{"compound": "Na₂Sr₆Ir", "space_group": "#225", "method": "r2SCAN+rVV10", "V/N [Å³/atom]": 46.5}
{"compound": "Gd4AsSe3", "space_group": "I4/mmm", "method": "r2SCAN", "V/N [Å³/atom]": 24.9}
{"compound": "CuHg₂InS₄", "space_group": "#82", "method": "HSE06", "V/N [Å³/atom]": 23.6}
{"compound": "Y₃Pd₆Zn₂", "space_group": "#229", "method": "r2SCAN", "V/N [Å³/atom]": 19.0}
{"compound": "Ge5Te4Se", "space_group": "I4/mmm", "method": "r2SCAN+rVV10", "V/N [Å³/atom]": 25.4}
{"compound": "Na2TeO3", "space_group": "P21/c", "method": "r2SCAN", "V/N [Å³/atom]": 14.4, "experiment": "volume 14.67 Å³/atom (diffraction)"}
{"compound": "Zr₂Ni₃", "space_group": "#43", "method": "r2SCAN", "V/N [Å³/atom]": 15.0}
{"compound": "Ca2NCl", "space_group": "R-3m", "method": "r2SCAN", "V/N [Å³/atom]": 18.9}
{"compound": "Ca4Ag2O7", "space_group": "P21/c", "method": "r2SCAN+U", "V/N [Å³/atom]": 13.5}
{"compound": "Hg4Te3S", "space_group": "Pmn21", "method": "r2SCAN+rVV10", "V/N [Å³/atom]": 32.2}
{"compound": "Mg3HgTe4", "space_group": "P-43m", "method": "HSEsol", "V/N [Å³/atom]": 33.3}
{"compound": "SrMg₃GeN₄", "space_group": "#8", "method": "r2SCAN", "V/N [Å³/atom]": 13.1}